DFT-r2SCAN gives Nb8Co (Fmmm) (at 4 GPa) a volume per atom of 17 Å³/atom. PET-OMAD-S (machine-learned potential) predicts that rorisite (CaFCl) (P4/nmm) (+1.2% biaxial strain in the (001) plane) (remark: without LO-TO splitting) has a highest-frequency Γ mode without LO–TO splitting of 326 1/cm. DFT-PBEsol gives MnPd5Si (No. 123) a formation energy per atom of -0.5 eV/atom. r2SCAN+D3(BJ) predicts that C18H8N4O2 (No. 12) (under 2 GPa) has a reciprocal of the direction-averaged inverse hole effective mass of 1.727 m₀. PBEsol+SOC predicts that UPSe (No. 129) (+1.6% [001] uniaxial strain) has a net magnetization of 0.5 μB/atom. Experiment gives unstrained UPSe (I4/mmm) a saturation moment per atom of 0.3433 μB (5 K, spontaneous moment from easy-axis magnetisation). PET-OMat-S (machine-learned potential) predicts that NbCr3Al2C2 (No. 156) has a shear modulus (VRH average) of 105.0 GPa, an E_Hill of 257.5 GPa, an elastic tensor component C11 of 285.5 GPa, an elastic tensor component C12 of 68.67 GPa, an elastic tensor component C13 of 108.3 GPa and an elastic tensor component C33 of 273.2 GPa. DFT-r2SCAN gives KTlCl4 (I41/a) a calculated E_gap of 2.8 eV. HSE06+D3(BJ) gives C14H20CuF12N2O2 (P2/c) (remark: doubtful: the cells may be in different spin or electronic states, so their differences needn't come from the stated change) a calculated E_gap of 3.8 eV. MS-B86bl predicts that C4H4N6O5 (No. 14) has an electron effective mass of 2.34 m₀. r2SCAN+rVV10 gives Ba2NiAs2 (No. 139) a net magnetization of 0.4 μB/atom. SevenNet-0 (machine-learned potential) predicts that SrIr3Al2 (No. 191) has a volume per atom of 18 Å³/atom. DFT-PBEsol gives CdAsP (No. 160) a lowest optical phonon frequency at Γ (imaginary shown as negative) of 61.64 1/cm.